Simulation summary

[HLE17] PbZn3S2Se2 (space group Pmm2, orthorhombic): effective mass of electrons = 0.55 m0
[PBEsol+D3(BJ)] MgZnSe2 (space group P-6m2, hexagonal) (remark: without LO-TO splitting): ω_max(Γ) = 335 cm^-1
[MACE-MPA-0 (machine-learned potential)] Pb4HgS4Te (space group I4/m, tetragonal): bulk modulus = 15 GPa
[r2SCAN meta-GGA] CrPt4Ni3 (space group I4/mmm, tetragonal), uniaxially strained by -1.2% along [001] (remark: doubtful): atomic volume = 13 Å3/atom
[r2SCAN meta-GGA] ilmenite-type CdSnO3, uniaxially strained by +2.4% along [1-100], zero transverse strain (remark: doubtful): orientationally averaged effective hole mass (harmonic average) = 3.023 m0
[r2SCAN meta-GGA] Sn3Zn2Te5 (space group R-3m, rhombohedral), at 2 GPa: length of lattice vector a = 4.252 Å, unit-cell parameter c = 52.60 Å, ρ = 6.805 g/cc, mean distance to the closest neighbouring atom = 2.999 Å, distance from tellurium to the closest atom in its first coordination shell = 2.899 Å, maximum distance from Te to its first-shell neighbors = 3.105 Å
[vdW-DF2] VTa8 (space group I4/mmm): atomic volume = 19 Å3/atom
[HSE06 hybrid DFT] PbZrO3 (space group R-3, rhombohedral) (remark: doubtful: it relaxed to a cell whose proportions differ from the given one's by over 8%): atomic volume = 19 Å3/atom; vs experiment: PbZrO3 (Pbam): volume = 14.25 Å³/atom (300 K, diffraction)
[vdW-DF-cx] CoSn (space group Pm-3m, cubic): bulk modulus = 135 GPa
[r2SCAN meta-GGA] Ba4Zn6TlGaSn8 (space group I-42m, tetragonal): length of lattice vector a = 6.885 Å, unit-cell parameter c = 22.44 Å, ρ = 6.760 g/cc, mean distance to the closest neighbouring atom = 2.932 Å
[r2SCAN meta-GGA] Al6AsP5 (space group Cm, monoclinic), uniaxially strained by +2% along [001]: orientationally averaged effective hole mass (harmonic average) = 0.352 m0, energy difference ΔE with respect to the unstrained lattice = 3.415 meV/atom, uniaxial stress σ (positive in tension) = 2.661 GPa
[DFT (PBEsol)] In6Al2P3As5 (space group R3m, rhombohedral): E_f = -0.2 eV atom⁻¹